Within r2SCAN, Al3Ru4W (I4/mmm) (-2.25% uniaxial deformation along [100]) is found to have a c lattice constant of 12.11 angstrom, a theoretical density of 10.26 g/cc, a mean nearest-neighbour distance of 2.568 angstrom, a minimum distance from W to its nearest neighbors of 2.581 angstrom, a longest W bond length in the first coordination shell of 2.628 angstrom and an average strain perpendicular to the loading direction of 0.648 %.
hcp cobalt was studied in HSEsol, where its average DOS within approximately ±0.2 eV of the Fermi level equals 0.565 states/eV per atom, its spin polarization near the Fermi level equals -66.48 % and its largest local magnetic moment (spin contribution) equals 1.983 μB. In experiments on it, the ordered moment is 1.71 μB (powder, for Co).